Computed values

PBEsol predicts that Ti3MoGa2 (P4/mmm) has a bulk modulus of 143 GPa.

PBEsol gives CaLa2Zn (P4mm) a bulk modulus of 29 GPa.

PBEsol predicts that NbRuAl (Cmcm) has a bulk modulus of 205 GPa.

PET-MAD-S 1.6 (machine-learned potential) predicts that SrMgGaGe2 (I-4m2) has a bulk modulus of 50 GPa.

PBEsol predicts that Ti4HfRu (P4/mmm) has a bulk modulus of 137 GPa.

HSE06 predicts that BaCdAu2Zn (F222) has a bulk modulus of 54 GPa.

PET-OMAD-S (machine-learned potential) gives TaNb2 (Fd-3m) a bulk modulus of 169 GPa.

N12 gives Na2CdSiSe4 (I-42m) a bulk modulus of 28 GPa.

In experiments on Cu (Fm-3m), the bulk modulus is 137.1 GPa (300 K, ultrasonic pulse-echo). PBEsol predicts that dhcp copper has a bulk modulus of 166 GPa.

PET-OMat-S (machine-learned potential) gives LaAlTa2O8 (Imm2) a bulk modulus of 145 GPa.

PBEsol gives Ti3Ga (Pm-3n) a bulk modulus of 127 GPa.

r2SCAN predicts that BaIr2Sb2 (I4/mmm) has a bulk modulus of 75 GPa.

PBEsol predicts that Zn3Al (I4/mmm) has a bulk modulus of 86 GPa.

HSE06 gives Mg4LaAg (P4/mmm) a bulk modulus of 41 GPa.

PBEsol predicts that Rh3Sb (P63/mmc) has a bulk modulus of 234 GPa.

MACE-MPA-0+D3(BJ) (machine-learned potential) gives Be2CuGaSe4 (I-42m) a bulk modulus of 78 GPa.

PET-MAD-S 1.6 (machine-learned potential) predicts that LiHg2TlSe2S2 (C2) has a bulk modulus of 40 GPa.

MACE-MPA-0 (machine-learned potential) gives YRe2Ga2C (P4/mmm) a bulk modulus of 184 GPa.

GFN1-xTB (tight binding) predicts that In5AlP6 (P3m1) has a bulk modulus of 68 GPa.

MACE-MPA-0+D3(BJ) (machine-learned potential) predicts that ordered Sr0.5Ca0.5Sc2O4 (F-43m) has a bulk modulus of 132 GPa.

PBEsol gives TaNb5N6 (P-62m) a bulk modulus of 345 GPa.

PBEsol predicts that VMo (Fd-3m) has a bulk modulus of 241 GPa.

PBEsol predicts that Pt6AlGe (I-42m) has a bulk modulus of 243 GPa.

HSE06 gives La4Ga4O4Se3S5 (Pm) a bulk modulus of 79 GPa.

PBEsol gives CaZrP2 (R-3m) a bulk modulus of 87 GPa.

MACE-MPA-0 (machine-learned potential) gives Rb3GaP2O8 (C2/m) a bulk modulus of 61 GPa.

PBEsol gives RbNaAuSb (Ama2) a bulk modulus of 20 GPa.

PBEsol predicts that ScLiSe2 (P-3m1) has a bulk modulus of 49 GPa.

PBEsol gives B5AlP4As2 (P3m1) a bulk modulus of 132 GPa.

SevenNet-0 (machine-learned potential) predicts that Be3CdSe2Te2 (C2) has a bulk modulus of 56 GPa.

PBEsol predicts that Nb3W5 (Pmm2) has a bulk modulus of 263 GPa.

PBEsol gives ordered CsMgAuSe1.5S0.5 (Cm) a bulk modulus of 22 GPa.